DFT results

CrMoCN(11-20) slab (space group P-6m2), 5.5 Å thick film by PBEsol (remark: doubtful) => density of states within about 0.2 eV of the Fermi level 0.874 states/eV per atom
Fe4Co (space group C2/m) by PBEsol (remark: doubtful) => lattice constant a 7.975 Å, lattice constant b 2.404 Å, lattice constant c 5.892 Å, density 9.528 g/cm³, mean distance to the nearest neighbour 2.391 Å, β of the conventional cell 119.4 °
wurtzite ZnO(10-10) slab, 5.6 Å thick film by PBEsol => mean distance to the nearest neighbour 1.877 Å, distance between the film's outermost nuclei 3.826 Å, shortest distance between two atoms 1.855 Å
Mg2Sn3O8 (space group P63mc), neutral Mg vacancy (4-fold site), 26-atom cell by PBE+D3 => net spin moment of the cell 2 μB, largest spin moment on one atom 0.619 μB
A15 Ta3Sb by SevenNet-l3i5 (machine-learned potential) => energy of formation -0.1 eV per atom
RuGeS (space group Pmn21), (100) surface, 7.4 Å film by PBE0@PBE => electron affinity 4.4 eV
TiRuSi(001) slab (space group Pnma), 14.5 Å thick film by PBE => work function 3.6 eV
PbZnS2(11-20) slab (space group R3m), 5.8 Å thick film by PBEsol => surface energy 0.4 J/m²
CsRbPtI6 (space group F-43m) by PBEsol => density 5.533 g/cm³, mean distance to the nearest neighbour 2.961 Å, lattice constant a 11.21 Å, mean distance from Rb to its 12 nearest neighbours 3.967 Å, mean distance from Cs to its 12 nearest neighbours 3.967 Å
BaSrTiZrO6 (space group Pmmm) by MACE-MPA-0 (machine-learned potential) => shear modulus (Hill average) 89.08 GPa, Young's modulus (Hill average) 224.8 GPa, highest zone-centre vibration of the computed cell 744.1 cm⁻¹
Sc2Ge2Te5 (space group P-3m1), Sb_Te center (next to 3 Sc), sublattice concentration 1/20 by LDA (remark: doubtful: it includes the strain energy of another functional's geometry) => substitution energy 1.9 eV
Ga2AlPAs2(11-20) slab (space group P3m1), 4.0 Å thick film by PBEsol+D3 => electron affinity 3.6 eV
L10 NiZn (space group P4/mmm), (110) surface, 11.5 Å film by PBE => density of states within about 0.2 eV of the Fermi level 0.444 states/eV per atom
dhcp Al by PBEsol => density of states within about 0.2 eV of the Fermi level 0.407 states/eV per atom, mean Fermi velocity 12.66 10⁵ m/s
P2Se3 (space group P21/c), freestanding sheet, number of layers: 2 by HSE06 => computed smallest direct gap 2.625 eV
SrIn2SbP(11-20) slab (space group P63mc), 8.8 Å thick film by PBE => mean distance to the nearest neighbour 2.732 Å, distance between the film's outermost nuclei 7.471 Å, shortest distance between two atoms 2.526 Å
α-HgI2 (space group P42/nmc), freestanding sheet, number of layers: 5 by HSE06@PBE => computed smallest direct gap 2.176 eV [observed: bulk HgI2 (P42/nmc): band gap = 2.13 eV]
LiBiF6 (space group R-3), neutral Vac_Li center, simulation box of 32 atoms by LDA => net spin moment of the cell 0.999 μB, largest spin moment on one atom 0.103 μB
Bi3SbS2Te4 (space group Cm), freestanding sheet, number of layers: 2 by rev-vdW-DF2 => cleavage energy 0.3 J/m²
Li3Ga2(0001) slab (space group R-3m), 9.2 Å thick film by PBE (remark: doubtful: it includes the strain energy of another functional's geometry) => surface energy 1.7 J/m²
Hf2TiS6 (space group C2/m), freestanding sheet, number of layers: 2 by rev-vdW-DF2 => electron affinity 5.8 eV
Co3Al8(100) slab (space group C2/m), 4.0 Å thick film by LDA => surface energy 1.7 J/m²
Ga6TeSe5, sheet by PBE (remark: doubtful) => electron affinity 3.9 eV
hafnon (HfSiO4), (110) surface, 11.7 Å thick film by HSE06@PBE => electron affinity 2.9 eV